formula  symmetry  case  experiment  functional  remark  result
NiAlSb  F-43m, no. 216  -  -  PBEsol  without LO-TO splitting  ω_max(Γ) 244 cm⁻¹
ZrTiNi  P4/nmm, no. 129  -  -  HSE03  without LO-TO splitting  ω_max(Γ) 305 cm⁻¹
wurtzite InP  -  -  InP (P63mc): band gap = 1.42 eV (nanostructure, 300 K, photoluminescence)  r2SCAN  -  theoretical minimum vertical band gap 1.098 eV
LaYGaZn  F-43m, no. 216  -  -  HSE06  without LO-TO splitting  ω_max(Γ) 143 cm⁻¹
Mg2NiO3  Immm  -  -  PBEsol  -  magnetic moment per atom 0.00 Bohr magnetons per atom
ordered In0.25Ga0.75Te0.75Se0.25  P3m1, no. 156  -1.5% isotropic strain within the (0001) plane  -  r2SCAN+D3(BJ)  -  theoretical band-gap energy 0.86 eV
Ti3C2Sn MAX phase  P63/mmc, no. 194  -  -  HISS  -  electronic density of states near the Fermi level (within about 0.4 eV) 0.241 states/eV per atom
YZn2Ge2  P-3m1, no. 164  -  -  MACE-MPA-0 (machine-learned potential)  -  incompressibility 71 GPa
MgHfO3  R-3, no. 148  -  -  HSE06  -  theoretical band-gap energy 6.77 eV
GaAl5P6  P-4m2  at 4 GPa  -  PBEsol  -  average volume per atom 19.6 Å^3/atom
Ba2AlNbO6  Fm-3m, no. 225  -  -  r2SCAN  -  D_calc 6.429 g/cm^3; avg. NN distance rNN 2.146 Å; cell length a 7.973 Å; mean interatomic distance between barium and its 12 nearest neighbouring atoms 2.819 Å
Sc2Sn2O7  C2/m, no. 12  -  -  r2SCAN  doubtful  reciprocal of the direction-averaged inverse hole effective mass 2.379 mₑ